{"formula": "BaF₆Re", "sg": "R3̄", "xc": "HSE", "highest spin moment of any atom [μB]": 2.698}
{"formula": "C12H12Br2Cl2CuN2", "sg": "P-1", "case": "+1.5% biaxial strain in the (001) plane", "xc": "LDA", "highest spin moment of any atom [μB]": 0.437}
{"formula": "MgMn2SnO6", "sg": "R3", "xc": "HSE", "highest spin moment of any atom [μB]": 4.420}
{"formula": "CrCsO₈S₂", "sg": "P3̄", "xc": "HSE", "highest spin moment of any atom [μB]": 2.847}
{"formula": "hexagonal Gd₂O₃", "case": "+1.8% shear, axes [112̄0] and [11̄00]", "xc": "r²SCAN", "highest spin moment of any atom [μB]": 6.752, "E_strain [meV/atom]": 0.743, "shearing stress [GPa]": 0.938}
{"formula": "F₆MgV", "sg": "C2/m", "xc": "r²SCAN", "highest spin moment of any atom [μB]": 0.839}
{"formula": "CrLiS₂", "sg": "P3̄m1", "case": "same cell size and shape as LiCrSe₂", "experiment": "unstrained CrLiS2 (P-3m1): ordered moment = 2.26 μB (powder, for Cr, neutron diffraction)", "xc": "GGA-PBEsol", "highest spin moment of any atom [μB]": 2.945, "MAE (positive for easy axis) [meV/atom]": 0.012, "uniaxial magnetocrystalline anisotropy constant Ku (positive for easy axis) [MJ/m³]": 0.112, "μ_orb of the most magnetic element [μB]": -0.024}
{"formula": "CuCoP2O7", "sg": "C2", "case": "at 16 GPa", "xc": "PBEsol+SOC", "remark": "doubtful: the run may have ended in a false, metastable or unconverged electronic or spin state", "highest spin moment of any atom [μB]": 2.667, "maximum on-site orbital magnetic moment (absolute value) [μB]": 0.162}
{"formula": "corundum-type V2O3", "sg": "R-3c", "experiment": "ordered moment = 1.2 μB (for V)", "xc": "HSE", "highest spin moment of any atom [μB]": 1.897}
{"formula": "CsCr5Se8", "sg": "C2/m", "xc": "r²SCAN", "highest spin moment of any atom [μB]": 3.198}
{"formula": "C6H18Cr2N12", "sg": "R-3", "case": "at 1 GPa", "xc": "r²SCAN", "highest spin moment of any atom [μB]": 2.691}
{"formula": "LuVPO", "sg": "Pmma", "case": "on the lattice of LuVAsO", "xc": "r²SCAN", "highest spin moment of any atom [μB]": 2.098}
{"formula": "NiO", "sg": "I4/mmm", "case": "all spins aligned parallel", "experiment": "NiO (NaCl type): ordered moment = 1.8 μB (for Ni, low temperature, neutron diffraction)", "xc": "HSEsol", "highest spin moment of any atom [μB]": 1.727}
{"formula": "MnSe₂", "sg": "R3̄m", "experiment": "MnSe2 (cubic, Pa-3): ordered moment = 5 μB (for Mn, 4.2 K)", "xc": "HSE", "highest spin moment of any atom [μB]": 3.667}
{"formula": "BFe", "sg": "Pnma", "case": "up-down-up-down spin configuration", "experiment": "BFe (Pnma): ordered moment = 1.1 μB (for Fe, 4 K, magnetisation)", "xc": "GGA-PBEsol", "highest spin moment of any atom [μB]": 0.970, "ΔE vs. the FM-start solution [meV per Fe atom]": 59.41, "N(E) within ~0.4 eV of EF [states/eV per atom]": 0.934}
{"formula": "Mg₂MnSe₃", "sg": "Imm2", "case": "under 2 GPa pressure", "xc": "GGA-PBEsol", "highest spin moment of any atom [μB]": 4.217, "MAE (positive for easy axis) [meV/atom]": -0.014, "uniaxial magnetocrystalline anisotropy constant Ku (positive for easy axis) [MJ/m³]": -0.088, "μ_orb of the most magnetic element [μB]": 0.011}